{"compound": "α-titanium monoxide", "space_group": "C2/m", "method": "r²SCAN", "atomic volume [A^3/atom]": 10.7, "observed": "volume = 10.80 Å³/atom (diffraction)"}
{"compound": "Ta7Fe6", "space_group": "R-3m", "method": "r²SCAN", "atomic volume [A^3/atom]": 14.8}